EAM (force field) predicts that CoCuPt8 in Cmmm has a volume of 14.2 Å³/atom.
MS0 gives AlLa2Sn in Amm2 a volume of 30.6 Å³/atom.
vdW-DF3-opt1 predicts that CdF6Si in R-3 has a volume of 12.0 Å³/atom.
r2SCAN gives ZnTe in F-43m a volume of 28.6 Å³/atom. In the lab, ZnTe (F-43m) shows a volume of 28.08 Å³/atom (diffraction).
vdW-DF3-opt1 gives B1 gallium nitride a volume of 9.5 Å³/atom. Measurements on GaN (P63mc) find a volume of 11.52 Å³/atom (diffraction).
r²SCAN+D3(BJ) gives AlK2Te4Tl in I-42m a volume of 33.2 Å³/atom.
r2SCAN predicts that TaTiGe2Si2 in Amm2 has a volume of 15.2 Å³/atom.
HISS predicts that AlLa2Rh2Si in P4mm has a volume of 22.1 Å³/atom.
r2SCAN gives Ni2TeY2 in P-6m2 a volume of 22.2 Å³/atom.
PET-MAD-S 1.6 (machine-learned potential) predicts that ordered SnS0.25Se0.5Te0.25 in P4mm has a volume of 28.9 Å³/atom.
MACE-MPA-0 (machine-learned potential) gives Ag3Ba2LiY2 in I4mm (-0.5% [001] uniaxial strain) a volume of 29.5 Å³/atom.
PET-OMat-S (machine-learned potential) predicts that SrMoSe4 in I41/a has a volume of 30.2 Å³/atom.